Calculated properties

[DFT (PBEsol)] La3YSb2Se2 [Pm]: bulk modulus = 68 GPa
[PET-OMat-S (machine-learned potential)] Au2AgNiIn2 [C2], +3% biaxial strain in the (010) plane, other dimensions held (remark: without LO-TO splitting): highest zone-center phonon = 176 cm-1
[r2SCAN+D3(BJ)] CN2OS2 [P212121], under 4 GPa: lowest optical phonon at the zone centre (negative if imaginary) = 66.42 cm⁻¹
[SevenNet-l3i5 (machine-learned potential)] InIrO4 [I41md]: shear modulus (Hill average) = 54.26 GPa, Young's modulus (Hill average) = 148.7 GPa, elastic constant C11 = 338.3 GPa, elastic constant C12 = 53.63 GPa, elastic constant C13 = 151.5 GPa, elastic constant C33 = 348.9 GPa
[DFT (r2SCAN)] VRbOCl4 [C2]: elastic Debye temperature = 167.9 K
[rev-vdW-DF2] Ru3W [P4/mmm]: lowest optical phonon at the zone centre (negative if imaginary) = 101.2 cm⁻¹
[PBEsol+DMFT] SnTiO [P3m1], constrained to the HfSnO lattice: largest lasting moment of a d shell in the paramagnet = 0.332 μB, largest instantaneous moment of a d shell = 1.440 μB, mass enhancement of the quasiparticles = 1.402
[DFT (PBEsol)] BaSeI [Immm] (remark: doubtful): hole mass (harmonic mean over directions) = 1.900 m_e
[SOGGA11] W2GeP [P4mm] (remark: without LO-TO splitting): highest zone-center phonon = 289 cm-1
[revTPSS] BaNa2P2 [I4/mmm]: formation energy = -0.7 eV/atom
[DFT (PBEsol)] NiCu2Y6Mg3 [Cmmm], under biaxial strain of +0.5% in the (010) plane (remark: without LO-TO splitting): highest zone-center phonon = 219 cm-1
[PET-OMat-S (machine-learned potential)] Ni4PdCo [P3m1] (remark: without LO-TO splitting): highest zone-center phonon = 288 cm-1
[TPSS] AlB2-type VB2 [P6/mmm], shear strain of +1.5% between the [0001] and [1-100] directions: density of states within about 0.2 eV of the Fermi level = 0.405 states/eV per atom, mean Fermi velocity = 4.966 10⁵ m/s
[evGW0@PBEsol] YRbF4 [P4/mmm]: calculated smallest direct gap = 10.33 eV
[DFT (PBEsol)] Cd2Rb2OSe2 [C2/m]: elastic Debye temperature = 183.4 K
[DFT (r2SCAN)] V3Si [Pm-3m]: density of states within about 0.2 eV of the Fermi level = 1.243 states/eV per atom, mean Fermi velocity = 1.902 10⁵ m/s, Drude plasma energy (mean over directions) = 3.742 eV, resistivity times mean free path, ρλ (mean over directions) = 8.376 10⁻¹⁶ Ω m² [expt.: V3Si (Pm-3n): plasma energy 3.4 eV (Drude fit to optical constants)]
[DFT-LDA] ordered ScW0.5Mo0.5 [P4mm]: density of states within about 0.2 eV of the Fermi level = 0.764 states/eV per atom, mean Fermi velocity = 3.475 10⁵ m/s
[DFT (PBEsol)] ordered Cd0.25Hg0.25Zn0.5S [Amm2]: hole mass (harmonic mean over directions) = 0.240 m_e, shear modulus (Hill average) = 23.79 GPa, Young's modulus (Hill average) = 64.03 GPa, Poisson's ratio (Hill average) = 0.346, longitudinal speed of sound in a polycrystal = 4.318 km/s
[r2SCAN+D3(BJ)-ATM] RhAgS2 [P-3m1]: lowest optical phonon at the zone centre (negative if imaginary) = 36.59 cm⁻¹
[HSE12s] ZrAgGa [Amm2]: density of states within about 0.4 eV of the Fermi level = 0.501 states/eV per atom
[DFT (r2SCAN)] Sr2CaIn3Bi6 [C2/m], +3% shear strain between [001] and [010]: density of states within about 0.4 eV of the Fermi level = 0.428 states/eV per atom, energy relative to the unstrained cell = 0.992 meV/atom, shear stress = 0.353 GPa
[LAK] ordered In0.2Al0.8N [R-3m], under biaxial strain of +0.8% in the (0001) plane: calculated smallest direct gap = 4.041 eV [expt.: In0.2Al0.8N (alloy, P63mc): band gap 4.44 eV (film, in the basal plane, 300 K, spectroscopic ellipsometry)]
[hybrid DFT (HSE06)] CdNaCsSe2 [I-4m2], constrained to the CsNaCdS2 lattice: calculated band gap = 2.4 eV
[PBEsol+DMFT] ordered Hf0.5Ti0.5Au [P4mm]: largest lasting moment of a d shell in the paramagnet = 0.128 μB, largest instantaneous moment of a d shell = 1.648 μB, mass enhancement of the quasiparticles = 1.092
[DFT (r2SCAN)] ordered Ge0.5Si0.5O2 [Cmmm], under biaxial strain of -1% in the (001) plane: lattice constant a = 5.987 Å, lattice constant b = 6.051 Å, lattice constant c = 2.792 Å, density = 5.409 g/cm³, mean distance to the nearest neighbour = 1.794 Å, shortest distance from Ge to its first shell of neighbours = 1.855 Å
[MACE-MPA-0+D3(BJ) (machine-learned potential)] CsRbGeBr4 [I4mm], +2% biaxial strain in the (110) plane, other dimensions held: energy relative to the unstrained cell = 3.211 meV/atom, mean in-plane stress, positive in tension = 0.621 GPa
[rVV10] Hf2ZrS2Se4 [C2]: lattice constant a = 6.513 Å, lattice constant b = 11.28 Å, lattice constant c = 6.122 Å, density = 6.115 g/cm³, mean distance to the nearest neighbour = 2.628 Å, β of the conventional cell = 90.66 °
[DFT (r2SCAN)] ordered Ga0.25Al0.75N [P3m1], under 15 GPa: volume = 10 Å³/atom
[optB86b-vdW] VPb2O4 [I4/mmm]: magnetic moment = 0.1 μB/atom
[hybrid DFT (HSE06)] ordered Sr0.25Ca0.75S [R-3m]: calculated band gap = 3.4 eV
[DFT (PBEsol)] NaIrS2 [R-3m]: lowest optical phonon at the zone centre (negative if imaginary) = 118.0 cm⁻¹
[DFT (PBEsol)] CaSbNO2 [Ima2], on the lattice of SrSbNO2: lowest optical phonon at the zone centre (negative if imaginary) = -158.9 cm⁻¹